Computed values

compound; symmetry; case; functional; result; measured
Ba2PdH4; P1; -; r²SCAN+rVV10; computed least direct gap 1.50 eV; -
NiTi2Mo7S18; Cm; -; r²SCAN; formation energy -1.00 eV/atom; -
Cs4Ga3BTe8; Cc; -; r²SCAN+rVV10; "shear modulus 10 GPa; Young's modulus 25 GPa"; -
Ga2Mo6N9; P-62m; -; r²SCAN; net magnetic moment 0.00 μB/atom; -
Li6Ca3MgP2N8; P1; -; r²SCAN; net magnetic moment 0.00 μB/atom; -
NaCd2AlO4; Pmn2_1; -; r²SCAN; computed band gap 1.91 eV; -
HfZr7Si10Se2; Amm2; -; r²SCAN; "mean surface energy of the equilibrium shape 0.61 J/m²; share of the equilibrium shape on its main form of face 73 %; flatness of the equilibrium shape 5.57; elongation of the equilibrium shape 1.04; sphericity of the equilibrium shape 0.59; formation energy of a 5 nm particle -0.790 eV per atom"; -
TeSeO4; Ima2; -; r²SCAN+rVV10; computed band gap 3.33 eV; -
PtSbI(1-10) surface; P-1; -; r²SCAN+rVV10; surface energy 0.35 J/m2; -
Ti4VO8; P1; -; r²SCAN+U; "shear modulus 75 GPa; Young's modulus 183 GPa"; -
Cd3(OH)BrCl4; R-3m; (0001) surface; r²SCAN+D3; "semilocal ionisation energy 8.31 eV; semilocal electron affinity 6.85 eV"; -
KV3Te3; P-1; ion: H, by: interstitial, charge: 0, directions: 1; a learned potential (on structures that it relaxed and DFT didn't); migration barrier for interstitial H in a neutral cell along the easiest path, by a learned potential 0.76 eV; -
KMgBi; Pnma; -; r²SCAN; "density 4.72 g/cm³; energy above competing phases 59 meV/atom; cohesive energy 2.19 eV/atom"; -
Al3SbP2(110) surface; Cmc2_1; -; r²SCAN+rVV10; surface energy 0.87 J/m2; -
LiAg3Ta4O12(010) surface; Pm; -; r²SCAN; surface energy 1.05 J/m2; -
Pt2CuB; Pnma; -; r²SCAN; formation energy -0.24 eV/atom; -
NaGd2Al3Si2O12; I4_1/acd; -; r²SCAN+U ΔSCF, scaled to measurement; estimated energy of Ce³⁺'s lowest 4f-5d absorption 2.71 eV; -
CaLaLuO2F4(0001) surface; P3m1; -; r²SCAN; surface energy 0.41 J/m2; -
GeSi3As; P-3m1; -; r²SCAN+D4; "exfoliation energy 34.7 meV/Å²; exfoliation energy without the dispersion term 22.2 meV/Å²"; -
chalcopyrite zinc germanium phosphide; I-42d; -; r²SCAN; computed least direct gap 1.62 eV; smallest direct gap = 2.37 eV (chalcopyrite, 300 K, A transition, pseudodirect material)
BaLa3SbTe3; P4/mmm; -; r²SCAN; bulk modulus 48 GPa; -
SrHf(BO3)2(10-14) surface; R-3c; -; r²SCAN+rVV10; "semilocal ionisation energy 7.78 eV; semilocal electron affinity 1.82 eV"; -
Ac2TeSe; I4_1/amd; -; r²SCAN+rVV10; formation energy -1.93 eV/atom; -
Cu2BeSiTe4; Pc; -; r²SCAN+rVV10; volume 24.8 Å³/atom; -
Li4TeO5; P-1; -; r²SCAN; "density 4.30 g/cm³; energy above competing phases -47 meV/atom; cohesive energy 4.19 eV/atom"; -
BeZnGa2As2Te2; P222_1; -; r²SCAN; "density 5.31 g/cm³; energy above competing phases 40 meV/atom; cohesive energy 3.09 eV/atom"; -
Cu21W11Se4S40; P1; -; r²SCAN; formation energy -0.52 eV/atom; -
La2MoO6; I41/acd; -; HSE06; computed least direct gap 4.14 eV; optical gap = 3.65 eV (at an unstated temperature, by reflection spectroscopy, on a powder)
Na2SrIn2O5; C2/m; -; r²SCAN; "density 5.51 g/cm³; cohesive energy 4.35 eV/atom"; -
Ag11AuV12F72; P2/m; -; HSE06; computed band gap 1.67 eV; -
molybdenum trioxide (MoO3); P6_3cm; (21-30) surface plane; r²SCAN; surface energy 0.60 J/m2; -
Y5Te4Se4; P2/m; -; r²SCAN+rVV10; "shear modulus 12 GPa; Young's modulus 32 GPa"; -